{"compound": "Mn2PBr", "space_group": "Cm", "system": "+1% uniaxial strain along [100]", "method": "PET-OMat-S (machine-learned potential)", "remark": "doubtful: it relaxed to a cell whose proportions differ from the given one's by over 8%", "strain-induced change in total energy [meV per atom]": 0.261, "axial stress under uniaxial loading (tensile positive) [GPa]": 0.459}
{"compound": "orthorhombic tungsten diphosphide", "method": "PW91", "calculated VBM–CBM gap [eV]": 0.0, "expt.": "band gap = 0 eV (a metal, no gap)"}